First-principles data

When 2H-SnS2 is calculated with r2SCAN+D3, the highest phonon at Γ with LO-TO splitting is 360 cm⁻¹.
When tetragonal BaWO4 is calculated with HSE06+D3 (remark: the highest of several in any direction), the LO phonon at Γ is 926 cm⁻¹.
When β-GaS is calculated with BEEF-vdW, the bulk modulus is 26 GPa. In the lab, it shows a bulk modulus of 37 GPa.
When GdAlO3 perovskite (No. 62) is calculated with BEEF-vdW, the elastic constant C33 is 351 GPa, the elastic constant C44 is 132 GPa and the elastic constant C66 is 146 GPa.
We ran r2SCAN+D4 on orthorhombic Sb2S3 and found that its bulk modulus is 27 GPa. When it is measured, the bulk modulus is 27.2 GPa (300 K, synchrotron powder XRD).
We ran r2SCAN+D4 on cubic perovskite BaZrO3 (remark: the highest of several) and found that its LO phonon at Γ is 697 cm⁻¹.
When double perovskite Cs2NaFeCl6 (Fm-3m) is calculated with B3LYP, the theoretical band gap is 3.15 eV. Experiment gives it an optical gap of 2.1 eV (roughly, at room temperature, by optical absorption and photoluminescence, on a single crystal).
We ran RPBE on delta-NbNi3 and found that its formation energy is -0.30 eV/atom. Experimentally, it has a formation enthalpy of -130 kJ/mol, or -0.33 eV per atom (give or take 0.049, by calorimetry).